- MgZn2SSe2 (I-4m2, tetragonal): r²SCAN-L (remark: doubtful: it includes the strain energy of another functional's geometry) ΔHf -1.0 eV/atom
- ScAuIn(10-10) (P63/mmc, hexagonal), 8.3 Å thick film: r²SCAN calculated band gap 0.0 eV
- ScPdAu4 (C2/m, monoclinic): HSE06 calculated band gap 0.0 eV
- HfZr3Ti4N8 (R3m, rhombohedral), vanadium at the Ti position (site 3 of 4), 8.33% V doping: MS-B86bl electronic density of states near the Fermi level (within about 0.4 eV) 0.377 states/eV per atom
- CsAsF4(100) (C2, monoclinic), 15.2 Å thick film: HSE06 E_surf 0.1 J/m²
- α-GeTe (R3m, rhombohedral), Co_Ge center, 1 in every 16 substituted: r²SCAN net μ_spin per cell 3 Bohr magnetons, highest spin magnetic moment among all atomic sites 2.344 Bohr magnetons
- chalcopyrite CdGeP2 (I-42d), V substituting for Cd, 25% V: HSE12 calculated HOMO-LUMO energy gap ΔEHL 1.056 eV, net μ_spin per cell 3 Bohr magnetons, highest spin magnetic moment among all atomic sites 2.467 Bohr magnetons
- NaAgC2 (P4/mmm), (110) surface, 13.1 Å film: HSE06 ionization potential 6.0 eV
- Pu2Pt(001) (Pnma, orthorhombic), 13.8 Å thick film: MACE-MPA-0 (machine-learned potential) E_surf 1.0 J/m²
- Cs2VF4 (I4/mmm): r²SCAN (remark: not the ground state) lattice constant a 4.261 Å, length of lattice vector c 14.74 Å
- W2OF8 (C2/m, monoclinic), V_F^× center (site 3 of 3), relative to the pure elements, supercell of 33 atoms: LDA (remark: doubtful: it includes the strain energy of another functional's geometry) ΔEf 5.4 eV
- Sr2In2Al(100) (C2/m, monoclinic), 10.4 Å thick film: OFR2 electronic density of states near the Fermi level (within about 0.2 eV) 0.866 states/eV per atom
- Ga4BNP4(010) (Cm, monoclinic), 5.4 Å thick film: HSE03 (remark: doubtful: it includes the strain energy of another functional's geometry) E_surf 0.8 J/m²
- Sr2Mg2GaSn (Pmc21): HSE06 calculated band gap 0.0 eV
- MgAg3Zn3(10-10) (P63/m, hexagonal), 13.0 Å thick film: HSE06 electronic density of states near the Fermi level (within about 0.2 eV) 0.254 states/eV per atom
- BaCaO2(010) (Pnma, orthorhombic), 7.3 Å thick film: HSEsol calculated band gap 2.6 eV
- Rb2TeSeS4 (P1, triclinic): HSE06 bulk modulus B0 15 GPa
- SrYAu2Zn2 (P-3m1), (11-20) surface, 9.1 Å film: r²SCAN work function φ 3.4 eV
- ZrNi6Al (P4/mmm), Cu substituting for Ni (next to 4 Al and 8 Ni), 1 in 24: N12 substitution energy 0.1 eV
- Hf2S3Se (Pm, monoclinic): HSE06+D3 calculated smallest valence-to-conduction band gap at the same k-point 1.714 eV, hole effective mass mh* harmonically averaged over directions 0.341 mₑ
- Mg4NbRh5 (P4/mmm, tetragonal): PBEsol bulk modulus B0 135 GPa
- Ge2Te3 (P-31m, trigonal), two-dimensional structure, number of layers: 4: LDA work function φ 5.2 eV
- Mg5Sc3 (Cmmm, orthorhombic), Ta_Sc center (14-fold site), 1 in every 12 substituted: LDA (remark: doubtful: it includes the strain energy of another functional's geometry) substitution energy 1.6 eV
- Sr2Ag3Zn (Fmmm, orthorhombic), Mg_Zn center, 1 in every 6 substituted: HSE06 electronic density of states near the Fermi level (within about 0.4 eV) 0.447 states/eV per atom
- Bi2OS2 (Ibam, orthorhombic), As_Bi center, 1 in every 12 substituted: DD-PBE0 calculated maximum gap around the Fermi energy 2.168 eV, calculated HOMO-LUMO energy gap ΔEHL 2.168 eV [experimental value: Bi2OS2 (P4/nmm): optical gap = 0.99 eV (from a Tauc plot that assumes a direct transition, at an unstated temperature, by diffuse reflectance, on a powder)]
- BaIr2As2 (I4/mmm), (100) surface, 8.1 Å film: HSE06 electronic density of states near the Fermi level (within about 0.2 eV) 0.193 states/eV per atom
- Ni2Se3(0001) (R-3c, rhombohedral), 13.0 Å thick film: r²SCAN work function φ 5.2 eV
- CrB-type YSi(001), 11.4 Å thick film: r²SCAN+D3(BJ)-ATM work function φ 3.1 eV
- Mo2C(11-20) (R-3m, rhombohedral), 8.9 Å thick film: PET-OMat-S (machine-learned potential) E_surf 2.9 J/m²
- Sr2HfTe4 (Pbam), (010) surface, 13.1 Å film: HSE06 calculated smallest valence-to-conduction band gap at the same k-point 1.445 eV
- Ga3BN3P (P3m1), neutral P vacancy, 32-atom cell, from the pure elements: PET-OMat-S (machine-learned potential) ΔEf 3.4 eV
- Cs2KRbTe2Se4 (Cm): LDA (remark: doubtful: it includes the strain energy of another functional's geometry) ΔHf -0.8 eV/atom